Simulation summary

Crystal	Space group	Case	lab value	Theory	Remark	Result
PbAl₂TiO₆	R32, No. 155	-	-	PBE	-	a-axis length 5.276 Å; c lattice constant 13.25 Å; calculated density 6.317 g/cc; avg. NN distance r_NN 1.926 Å
AgTlTe	Pnma, No. 62	-	-	r2SCAN+SOC	-	hole conductivity effective mass (directional harmonic mean) 0.562 m_e
NaCoVO₄	Cmcm, No. 63	-	-	PBE+U	-	net magnetization 0.00 μB/atom
In2BiSe4	P4/nnc	-	-	MS2	-	hole conductivity effective mass (directional harmonic mean) 1.499 m_e
cubic zirconium(IV) oxide	-	at a pressure of 1.5 GPa	-	RPBE	-	hole conductivity effective mass (directional harmonic mean) 0.714 m_e
gallium monoarsenide	P6₃/mmc, No. 194	-	-	PBEsol	-	near-Fermi-level density of states (DOS, window half-width ≈ 0.2 eV) 0.413 states/eV per atom; average Fermi velocity 9.008 10⁵ m/s
indium monoiodide	-	2D sheet	-	HSE06@PBE	-	ionization energy 5.28 eV
RbAlPBr	Cc, No. 9	-	-	vdW-DF-C09	-	average volume per atom 29.8 Å3/atom
ordered In₀.₅Ga₀.₅S	P-6m2, No. 187	-1.5% strain applied along the [0001] axis	-	PBE+D3	-	calculated band gap 0.83 eV
cassiterite (tin(IV) oxide)	-	biaxially strained by +2% in the (001) plane, cell otherwise fixed	unstrained SnO2 (tetragonal, P42/mnm): band gap = 3.6 eV	HSE06@PBE	-	calculated band gap 2.33 eV
rock-salt AlAs	Fm-3m	-	AlAs (zinc blende, F-43m): highest zone-centre phonon = 363 cm⁻¹ (Raman)	GFN1-xTB (tight binding)	without LO-TO splitting	highest-frequency Γ mode without LO–TO splitting 231 cm-1
B₄Sb₃P	P-43m, No. 215	-	-	r2SCAN	-	calculated minimum vertical band gap 1.006 eV
TaW3S8	Pmm2	-	-	r2SCAN+D3(BJ)	-	near-Fermi-level density of states (DOS, window half-width ≈ 0.4 eV) 0.229 states/eV per atom
Li₂TiMoO₆	P4/mmm, No. 123	-	-	r2SCAN	-	average volume per atom 11.2 Å3/atom
NbSiC₂	P3m1, No. 156	-	-	PET-MAD-S 1.6 (machine-learned potential)	-	Hill-averaged shear modulus G_H 103.4 GPa; VRH-averaged elastic modulus E 264.2 GPa; elastic stiffness c11 350.8 GPa; elastic stiffness c12 90.05 GPa; elastic stiffness c13 126.4 GPa; elastic stiffness c33 409.9 GPa
zirconium(IV) silicate	Amm2, No. 38	-	ZrSiO4 (I41/amd): volume = 10.93 Å³/atom (diffraction)	PBE	-	average volume per atom 23.8 Å3/atom
Co3Ni2Si10	C2/m	+2% uniaxial strain along [001]	-	GFN1-xTB (tight binding)	-	total energy per atom referenced to zero strain 2.229 meV/atom; uniaxial stress (tension positive) 2.360 GPa
WTiS₂Se₂	P-6m2, No. 187	-	-	GFN1-xTB (tight binding)	doubtful: the gap is so narrow that the bands may be crossed or inverted	calculated minimum vertical band gap 0.265 eV
tetrataenite (NiFe)	-	-0.8% strain applied along the [001] axis	unstrained NiFe (alloy, Fm-3m): ordered moment = 2.6 μB (for Fe, neutron diffuse scattering)	PBEsol	-	near-Fermi-level density of states (DOS, window half-width ≈ 0.2 eV) 0.635 states/eV per atom; average Fermi velocity 4.558 10⁵ m/s; electron spin polarization in an energy window around E_F -33.29 %; maximum site-projected spin moment 2.537 μB; total energy per atom referenced to zero strain 0.472 meV/atom; uniaxial stress (tension positive) -1.746 GPa
Cr₄AlSnC₂	P-6m2, No. 187	-	-	PBEsol	-	calculated density 6.749 g/cc; avg. NN distance r_NN 2.153 Å; a-axis length 2.921 Å; c lattice constant 12.57 Å; mean Sn-site bond distance (CN = 12) 2.852 Å
elemental manganese	Im-3m, No. 229	at a pressure of 6 GPa	-	r2SCAN	-	near-Fermi-level density of states (DOS, window half-width ≈ 0.2 eV) 1.774 states/eV per atom; electron spin polarization in an energy window around E_F 78.38 %
GaAl3P3As	R3m	+1% uniaxial strain along [0001]	-	PBEsol	-	average transverse strain -0.205 %
NaBiSe₂	R-3m, No. 166	-	-	r2SCAN	-	average volume per atom 26.9 Å3/atom
Li₄Ti₂PbSiO₁₀	P-4m2, No. 115	-	-	WC	-	hole conductivity effective mass (directional harmonic mean) 1.622 m_e
ZrAlB₄	Pmmm, No. 47	-	-	LDA	-	near-Fermi-level density of states (DOS, window half-width ≈ 0.2 eV) 0.153 states/eV per atom
beta-calcium metal	-	-	-	PBE	-	near-Fermi-level density of states (DOS, window half-width ≈ 0.2 eV) 1.585 states/eV per atom; average Fermi velocity 3.164 10⁵ m/s; elastic stiffness c11 13.80 GPa; elastic stiffness c12 17.63 GPa; elastic stiffness c44 11.89 GPa
TaNbMo₂Se₈	-	2D sheet	-	PBEsol	-	work function Φ 5.52 eV
niobium oxydiiodide	-	2D sheet	-	AM05	doubtful	EA 4.33 eV
Cd2HgS3	I-4m2	-2% biaxial strain in the (001) plane	-	Stillinger-Weber (force field)	-	average volume per atom 24.4 Å3/atom
Na₆SbBi	P-6m2, No. 187	-0.5% strain applied along the [1-100] axis	-	PET-MAD-S 1.6 (machine-learned potential)	-	average volume per atom 29.8 Å3/atom
PdNi	P-6m2, No. 187	biaxially strained by +1.5% in the (10-10) plane, cell otherwise fixed	-	PBE	-	near-Fermi-level density of states (DOS, window half-width ≈ 0.2 eV) 2.094 states/eV per atom; average Fermi velocity 1.917 10⁵ m/s; electron spin polarization in an energy window around E_F -83.63 %; maximum site-projected spin moment 0.905 μB; total energy per atom referenced to zero strain 6.920 meV/atom; direction-averaged in-plane stress σ_ip (positive for tension) 5.397 GPa
HgZnSTe	P3m1, No. 156	+1.5% (0001) biaxial strain	-	PET-OMat-S (machine-learned potential)	-	total energy per atom referenced to zero strain 3.466 meV/atom; direction-averaged in-plane stress σ_ip (positive for tension) 1.252 GPa